DFT results

## ordered CuAl0.5Ga0.5O2 (space group #164)
SevenNet-l3i5 (machine-learned potential) results
remark: without LO-TO splitting
highest optical phonon frequency at Γ: 760 cm⁻¹

## wurtzite aluminum nitride (space group #186), +2.25% shear deformation between [1-100] and [0001]
PBEsol results
remark: without LO-TO splitting
highest optical phonon frequency at Γ: 715 cm⁻¹
measured: AlN (F-43m): highest zone-centre phonon = 646 cm⁻¹ (film, infrared spectroscopic ellipsometry)

## hcp osmium
PET-OMat-S (machine-learned potential) results
remark: without LO-TO splitting
highest optical phonon frequency at Γ: 206 cm⁻¹

## RuPdZnPb (space group P4mm), -0.8% biaxial strain in the (001) plane
PBEsol results
remark: without LO-TO splitting
highest optical phonon frequency at Γ: 189 cm⁻¹

## HfSiO4 (space group P-421m), on the lattice of HfTiO4
PBE results
remark: without LO-TO splitting
highest optical phonon frequency at Γ: 718 cm⁻¹
measured: unstrained HfSiO4 (I41/amd): highest zone-centre phonon = 1022 cm⁻¹ (powder, Raman spectroscopy)

## CdHgZnTe3 (space group #156), under biaxial strain of -1.2% in the (0001) plane
Stillinger-Weber (force field) results
remark: without LO-TO splitting
highest optical phonon frequency at Γ: 266 cm⁻¹

## Zn2HgSn (space group #8)
MACE-MPA-0 (machine-learned potential) results
remark: without LO-TO splitting
highest optical phonon frequency at Γ: 150 cm⁻¹

## phenacite-type germanium nitride
PBEsol results
remark: without LO-TO splitting
highest optical phonon frequency at Γ: 890 cm⁻¹
measured: Ge3N4 (Fd-3m): highest zone-centre phonon = 856 cm⁻¹ (powder, Raman spectroscopy)

## Cd4Te3Se (space group P-43m), -1.5% biaxial strain in the (111) plane
Stillinger-Weber (force field) results
remark: without LO-TO splitting
highest optical phonon frequency at Γ: 232 cm⁻¹

## chalcopyrite silver gallium selenide (space group #122)
PBEsol results
remark: without LO-TO splitting
highest optical phonon frequency at Γ: 236 cm⁻¹
measured: highest zone-centre phonon = 254.8 cm⁻¹ (Raman scattering)

## ScCuSTe (space group #25)
PBEsol results
remark: without LO-TO splitting
highest optical phonon frequency at Γ: 400 cm⁻¹

## ZrSi7C8 (space group P3m1)
PET-OMat-S (machine-learned potential) results
remark: without LO-TO splitting
highest optical phonon frequency at Γ: 889 cm⁻¹

## Y2SeTe2 (space group #187), constrained to the Y2STe2 lattice
PBE results
remark: without LO-TO splitting
highest optical phonon frequency at Γ: 285 cm⁻¹

## CdTiNSb (space group #156)
PET-OMat-S (machine-learned potential) results
remark: without LO-TO splitting
highest optical phonon frequency at Γ: 766 cm⁻¹

## InGaSe2 (space group P63mc)
PBE+D3(BJ) results
remark: without LO-TO splitting
highest optical phonon frequency at Γ: 270 cm⁻¹

## ordered Mg2Si0.5Ge0.5 (space group #166), under biaxial strain of -0.8% in the (0001) plane
PET-MAD-S 1.6 (machine-learned potential) results
remark: without LO-TO splitting
highest optical phonon frequency at Γ: 302 cm⁻¹